{"formula": "Ge4S2SeTe", "sg": "Pm", "case": "+2% biaxial strain in the (001) plane", "xc": "LDA", "calculated band gap [eV]": 0.73}
{"formula": "ZrO2", "sg": "Pca21", "case": "-1.5% biaxial strain in the (001) plane", "experiment": "unstrained ZrO2 (phase not stated): band gap = 5.8 eV (indirect)", "xc": "PBEsol", "calculated band gap [eV]": 3.83}
{"formula": "Al3GaO6", "sg": "R3, no. 146", "case": "+1.5% biaxial (0001) strain at constant perpendicular cell length", "experiment": "Al3GaO6 (alloy, R-3c): band gap = 7.88 eV (film, XPS energy-loss onset)", "xc": "HSE06@PBE", "calculated band gap [eV]": 6.62}
{"formula": "ZrHf3O8", "sg": "P-42m, no. 111", "xc": "HSE06@PBE", "calculated band gap [eV]": 6.41}
{"formula": "hexagonal BN", "experiment": "band gap = 6.5 eV (hexagonal, approximate value)", "xc": "HSE06", "calculated band gap [eV]": 4.83}
{"formula": "TiHfO4", "sg": "F-43m", "case": "+1% biaxial strain in the (001) plane", "experiment": "TiHfO4 (orthorhombic, Pbcn): optical gap = 3.42 eV (film, annealed, indirect allowed transition, XPS Hf:Ti 0.38:0.62, optical absorption)", "xc": "PBEsol+D3(BJ)+SOC", "calculated band gap [eV]": 4.04}
{"formula": "MgP2O6", "sg": "C2/c", "xc": "PBEsol", "calculated band gap [eV]": 5.69}
{"formula": "zinc-blende InP", "sg": "F-43m", "experiment": "band gap = 1.35 eV (sphalerite, at Γ)", "xc": "r2SCAN+D3(BJ)", "calculated band gap [eV]": 1.09}
{"formula": "Ba2HfPbO6", "sg": "P4/mmm", "xc": "r2SCAN", "calculated band gap [eV]": 0.55}
{"formula": "Sn2ZrHfTe8", "case": "two-dimensional crystal", "xc": "r2SCAN", "calculated band gap [eV]": 0.00}
{"formula": "vacancy-ordered double perovskite HfCs2I6", "xc": "HSE06@PBE", "calculated band gap [eV]": 3.16}
{"formula": "Zn5S4Se", "sg": "Cm", "xc": "r2SCAN", "calculated band gap [eV]": 2.44}
{"formula": "Ge3SiO8", "sg": "Cmmm, no. 65", "case": "+3% biaxial (001) strain at constant perpendicular cell length", "xc": "PBE+D3(BJ)", "calculated band gap [eV]": 1.48}
{"formula": "InScN2", "sg": "P-3m1, no. 164", "case": "uniaxial strain ε = +2.4% along [0001]", "xc": "LDA", "calculated band gap [eV]": 0.48}
{"formula": "Sn3TiS4Se4", "sg": "Cm, no. 8", "case": "+3% uniaxial deformation along [100], cell otherwise fixed", "xc": "HSE06", "calculated band gap [eV]": 0.80}
{"formula": "ZrHf2GeS8", "sg": "P-42m, no. 111", "case": "pressurized to 5 GPa", "xc": "LDA", "calculated band gap [eV]": 0.51}